When tetragonal BaPd2PAs in #99 is calculated with PBEsol, the electronic DOS in a window of about ±0.4 eV centered on the Fermi energy is 0.402 states/eV per atom. When tetragonal CuPtAl6 in #123 is calculated with r²SCAN, the electronic DOS in a window of about ±0.4 eV centered on the Fermi energy is 0.348 states/eV per atom. We ran PBE on trigonal CuGaS2(11-20) surface in #156 (7.6 Å thin film) and found that its surface formation energy is 0.21 J/m2. When tetragonal AgBiCrMoO8 in #82 is calculated with PBEsol+U, the average electron effective mass is 1.63 m_e. We ran r²SCAN on a Zr_Ti center (14-fold site) in hexagonal Ti5Nb in #191 (1 in every 30 substituted) and found that its electronic DOS in a window of about ±0.4 eV centered on the Fermi energy is 1.151 states/eV per atom. We ran PBE on a P_Ge center (site 1 of 4) in monoclinic ordered Sn0.2Ge0.8 in #12 (with 4.17% phosphorus) and found that its electronic DOS in a window of about ±0.4 eV centered on the Fermi energy is 0.126 states/eV per atom. When a sheet of trigonal GeSSe in #156 (layer number N = 1) is calculated with PBEsol0, the calculated energy band gap is 1.36 eV. When Se (P3121) is measured, the volume is 27.10 Å³/atom (diffraction). When trigonal Se is calculated with r2SCAN+D3(BJ), the volume per atom is 27.1 Å^3/atom. We ran PBE on a Li_i× center in trigonal Cu2InGaO4 in #164 (relative to the pure elements, supercell of 32 atoms) and found that its ΔE_f is -0.11 eV. We ran PBE on orthorhombic TaTiZnSi in #69 and found that its electronic DOS in a window of about ±0.4 eV centered on the Fermi energy is 0.554 states/eV per atom. We ran LDA on tetragonal FeCoPtNi(110) surface in #99 (5.5 Å thin film) and found that its spin polarization around the Fermi energy is -63.18 %. We ran PBE on trigonal ordered Sn0.25Si0.25Ge0.5(11-20) surface in #156 (slab thickness 8.3 Å, H-passivated) and found that its ionization energy is 4.69 eV.